B1 AgCl by DFT-r2SCAN -> energy of formation -0.6 eV per atom [measured: formation enthalpy -127 kJ/mol, or -0.6581 eV/atom (298.15 K)]
HfTe₅, sheet by SevenNet-l3i5 (machine-learned potential) -> energy of formation -0.5 eV per atom
Li₂Fe₃TaO₈ (C2/m) by PBE+U -> energy of formation -2.3 eV per atom
TiSiO₄ (P2) by MACE-MPA-0 (machine-learned potential) -> energy of formation -3.1 eV per atom
Ba₄PtO₆ (R3̄c) by DFT-r2SCAN (remark: doubtful: it includes the strain energy of another functional's geometry) -> energy of formation -2.3 eV per atom
NbWO₅ (Pmmm) by DFT-r2SCAN (remark: doubtful: it includes the strain energy of another functional's geometry) -> energy of formation -2.4 eV per atom
SiC (R-3m) by optB86b-vdW (remark: doubtful: it includes the strain energy of another functional's geometry) -> energy of formation 0.5 eV per atom [measured: SiC (F-43m): formation enthalpy -73.1 kJ/mol (give or take 0.033, at 298 K)]
InGaPSb (Pmn2₁) by DFT-PBEsol -> energy of formation -0.1 eV per atom